DFT results

compound  space group  system  functional  remark  result  expt.
Na2MoF5  P4/mmm  -  DFT (LDA)  not the ground state  formation energy from the elements -2.52 eV per atom  -
anticotunnite lithium oxide  -  -  DFT-HSE06  -  calculated lowest direct bandgap 7.509 eV  -
BPSi2  I-42d, No. 122  at 2 GPa  PBEsol+D3  -  cell volume per atom 15.0 A^3/atom  -
Ba2Bi2O2S3  C2/m, No. 12  -  optB88-vdW  -  me* 0.45 m0  -
SiGe3O8  P-4  +1.2% biaxial strain in the (001) plane  r2SCAN+D3(BJ)  -  calculated lowest direct bandgap 4.985 eV  -
Br2F2KRb  Cmcm, No. 63  +3% biaxial strain in the (100) plane, other dimensions held  DFT-PBEsol  -  total energy per atom referenced to zero strain 7.815 meV/atom; average in-plane normal stress (+ tensile, − compressive) 1.514 GPa  -
YNbO4 (yttrium niobate)  F-43m, No. 216  -  SevenNet-0+D3(BJ) (machine-learned potential)  -  cell volume per atom 33.1 A^3/atom  YNbO4 (C2/c): volume 12.22 Å³/atom (diffraction)
Mg3RhSc2  P4/mmm, No. 123  -  MACE-MPA-0 (machine-learned potential)  -  formation energy from the elements -0.36 eV per atom  -
TaN (tantalum nitride)  I4_1md, No. 109  +1.6% biaxial strain in the (001) plane  GW (G₀W₀@HSE06)  -  calculated lowest direct bandgap 1.208 eV  -
AsBi3CdGe2Mg  P1, No. 1  -  DFT-r2SCAN  -  N(E) within ~0.4 eV of EF 0.079 states/eV per atom  -
AlGa2InN2P2  Pm, No. 6  -  DFT-HSE06  -  formation energy from the elements -0.30 eV per atom  -
Rb2KCu3Cl6  C2/m  -  DFT-r2SCAN  -  cell volume per atom 38.6 A^3/atom  -
AlInTe2  Cc, No. 9  -  PET-OMAD-S (machine-learned potential)  without LO-TO splitting  top zone-centre optical mode 318 cm-1  -
PtSnY  P6_3mc, No. 186  -  DFT-HSE06  -  cell volume per atom 22.0 A^3/atom  -
GaIn2Se2Te  P3m1, No. 156  -  r2SCAN+D3(BJ)  -  formation energy from the elements -0.56 eV per atom  -
AcAgKScSe4  P2/m, No. 10  -  DFT-PBEsol  -  formation energy from the elements -1.35 eV per atom  -
AuInPd2  P4/mmm, No. 123  -  DFT-r2SCAN  -  volumetric mass density 13.11 g/cm3; average nearest-neighbor distance ⟨dNN⟩ 2.836 angstrom; lattice constant a 4.139 angstrom; lattice parameter c 3.879 angstrom; average Pd-site bond length (12 nearest neighbors) 2.866 angstrom  -
LiNSn  P6_3mc, No. 186  -  DFT-HSE06  -  calculated lowest direct bandgap 2.391 eV  -
Ba2O3Sr  Immm, No. 71  -  DFT-PBEsol  -  formation energy from the elements -2.69 eV per atom  -
Fr2KLaI6  Fm-3m  -  rev-vdW-DF2  -  cell volume per atom 52.5 A^3/atom  -
Fe4PdTi  F-43m, No. 216  on the lattice of ZrFe4Pd  DFT-PBEsol  doubtful  lowest zone-center optical phonon frequency (negative if imaginary) 131.6 cm-1  -
Bi2ClISe2  Cm, No. 8  -  DFT (LDA)  -  cell volume per atom 30.9 A^3/atom  -
Ag4BrCl3  Amm2  -  DFT-PBEsol  -  volumetric mass density 4.659 g/cm3; average nearest-neighbor distance ⟨dNN⟩ 2.536 angstrom; lattice constant a 4.307 angstrom; length of lattice vector b 9.933 angstrom; lattice parameter c 10.29 angstrom; average distance from Cl to its 4 nearest neighbors 2.561 angstrom  -
LuPdSi  P63/mmc  -  DFT-r2SCAN  -  Drude ħω_p (rms average over x, y and z) 5.508 eV; basal-plane Drude plasma energy ħω_p 4.563 eV; Drude plasma energy ħω_p along the c axis 7.025 eV; (ρλ)_avg over directions 11.02 10⁻¹⁶ Ω m²; ρλ figure of merit for basal-plane transport 16.34 10⁻¹⁶ Ω m²; ρλ along the c-axis 6.668 10⁻¹⁶ Ω m²  -